Calculated properties

Q: What does GGA-PBEsol give for As at the S position (As_S) (next to 1 Hf, 1 Sn and 1 Zr) in monoclinic HfZrSn2S8 (C2/m) (1 of 32 replaced)?
A: The substitution energy is 2.3 eV.

Task: estimate the r²SCAN result for Zn at the Al position (Zn_Al) in rhombohedral Ca2Rh3Al (R-3m) (1 of 4 replaced).
Answer: lattice constant a 5.522 Å, lattice constant c 12.08 Å, mean distance from the doped site to its 6 nearest neighbours 2.603 Å and change in volume per atom -0.161 %

Task: estimate the r²SCAN+rVV10 result for Cu at the Sn position (Cu_Sn) (7-fold site) in cubic Ru3Sn7 (Im-3m) (1 of 28 replaced).
Answer: theoretical gap between filled and empty levels 0.000 eV

Q: What does r²SCANh give for a neutral O vacancy (4-fold site) in AcScO3 (Imma) (30-atom cell)?
A: The theoretical widest gap near the Fermi level is 3.115 eV and the theoretical gap between filled and empty levels is 2.038 eV.

Q: What does r²SCAN+rVV10 give for a neutral vacant Ir site (Vac_Ir) in rhombohedral Ca2Ir3Si (R-3m) (simulation box of 24 atoms)?
A: The density of states within about 0.4 eV of the Fermi level is 0.504 states/eV per atom.

Task: estimate the HSE result for the (11-20) facet of trigonal BeZnTe2 (P3m1) (4.1 Å slab).
Answer: ionization potential 6.3 eV

Q: What does r²SCAN+SOC give for the (100) surface of PtPd3 (I4/mmm) (5.8 Å film)?
A: The surface energy is 1.8 J/m².

Q: What does DFT-LDA give for C at the N position (C_N) (site 3 of 4) in hexagonal Ta2Nb5N7 (P-6m2) (dopant: C, 14.3%)?
A: The theoretical gap between filled and empty levels is 0.000 eV.

Task: estimate the TM result for the (100) surface of Sr8Ag (I4/mmm) (6.8 Å film).
Answer: density of states within about 0.2 eV of the Fermi level 1.353 states/eV per atom

Q: What does r²SCAN+rVV10 give for a neutral Mo vacancy in MoPtNi2 (I4/mmm) (32-atom cell)?
A: The density of states within about 0.4 eV of the Fermi level is 0.809 states/eV per atom.

Q: What does HISS+SOC give for Cs2Cd2OSe2 (C2/m)?
A: The mean electron effective mass is 0.25 electron masses.

Q: What does HSE give for the (0 1 0) facet of orthorhombic TiCu2 (Cmcm) (9.0 Å slab)?
A: The work function is 4.6 eV.

Q: What does GGA-PBEsol give for As at the Mo position (As_Mo) (site 1 of 2) in hexagonal molybdenum mononitride (P63/mmc) (1 of 16 replaced)?
A: The density of states within about 0.4 eV of the Fermi level is 0.392 states/eV per atom.

Q: What does HSE give for the (110) surface of Ti2MoCu (Fm-3m) (4.3 Å film) (remark: doubtful: it includes the strain energy of another functional's geometry)?
A: The surface energy is 2.1 J/m².

Q: What does HSE give for tetragonal cesium bisulfide (I4/m)?
A: The volume is 27 Å³ per atom.

Q: What does GGA-PBEsol give for a neutral Hf vacancy (site 1 of 2) in Hf3MnN (Cmcm) (30-atom cell, from the pure elements)?
A: The formation energy is 4.2 eV.

Q: What does r²SCAN give for the (0 0 1) facet of orthorhombic Ru5AuGa6 (Immm) (19.1 Å slab)?
A: The mean distance to the nearest neighbour is 2.563 Å, the distance between the film's outermost nuclei is 17.39 Å and the shortest distance between two atoms is 2.497 Å.

Task: estimate the GGA-PBEsol result for Ge at the Si position (Ge_Si) (site 1 of 3) in tetragonal Co2Ni3Si10 (I4/mmm) (dopant: Ge, 10%).
Answer: density of states within about 0.4 eV of the Fermi level 0.190 states/eV per atom

Task: estimate the DFT-LDA result for Cl at the S position (Cl_S) (site 1 of 2) in hexagonal zirconium disulphide (P63mc) (1 of 16 replaced) (remark: doubtful).
Answer: net spin moment of the cell 0.000 μB and largest spin moment on one atom 0.000 μB

Experiment gives bulk MgTe (F-43m) a band gap of 3.6 eV.
Q: What does r²SCAN+D4 give for a two-dimensional crystal of rhombohedral magnesium telluride (R-3m) (number of layers: 1)?
A: The theoretical smallest direct gap is 3.696 eV.

Q: What does vdW-DF-cx give for a neutral vacant Ir site (Vac_Ir) in orthorhombic IrAsTe (Pmn21) (vs. pure elements, 24 atoms/cell) (remark: doubtful: it includes the strain energy of another functional's geometry)?
A: The formation energy is 2.8 eV.

Task: estimate the r²SCAN result for P at the O position (P_O) (next to 1 O) in monoclinic LuO2 (C2/m) (1 of 16 replaced).
Answer: net spin moment of the cell 1 μB and largest spin moment on one atom 0.152 μB

Q: What does PET-OMat-S (machine-learned potential) give for neutral antisite S on the Mn sublattice (S_Mn) (site 1 of 2) in graţianite (MnBi2S4) (vs. pure elements, 28 atoms/cell) (remark: not the ground state)?
A: The formation energy is 2.2 eV.

Q: What does GGA-PBEsol give for the (10-10) facet of hexagonal Ta2Co3Sn (P63/mmc) (8.6 Å slab)?
A: The surface energy is 3.0 J/m².

Q: What does r²SCAN give for monoclinic Rh7Al3 (C2/m)?
A: The shortest distance between two atoms is 2.483 Å.

Q: What does GGA-PBEsol give for Ta5Nb3Si6 (Amm2)?
A: The formation energy is -0.4 eV per atom.

Q: What does rVV10 give for a two-dimensional crystal of γ-indium(II) selenide (2 layers thick)?
A: The ionization potential is 5.7 eV.

Q: What does DFT-LDA give for rhombohedral Pt6Al3In5Si (R3) (remark: doubtful: it includes the strain energy of another functional's geometry)?
A: The energy of mixing from Pt6In8Si and Pt6Al8Si in the R-3 structure is 59.78 meV/atom.

Q: What does GGA-PBEsol give for monoclinic YZr5N6 (C2/m)?
A: The elastic Debye temperature is 678.3 K.

Task: estimate the HSE result for Ag at the Ca position (Ag_Ca) in monoclinic CaFeO2Cl (C2/m) (1 of 6 replaced) (remark: not the ground state; doubtful).
Answer: theoretical widest gap near the Fermi level 1.410 eV

Task: estimate the PBEsol0 result for Ir at the Nb position (Ir_Nb) in monoclinic potassium metaniobate (Pm) (1 of 6 replaced) (remark: doubtful: the cell isn't fully relaxed).
Answer: theoretical widest gap near the Fermi level 1.221 eV, theoretical gap between filled and empty levels 1.221 eV, net spin moment of the cell 2 μB and largest spin moment on one atom 0.956 μB

In the lab, ZrSe2 (P-3m1) shows an electron affinity of 5.02 eV ((001) face, photoemission threshold minus known band gap).
Q: What does r²SCAN give for the (100) surface of ZrSe2 (Pca21) (6.7 Å film)?
A: The electron affinity is 3.4 eV.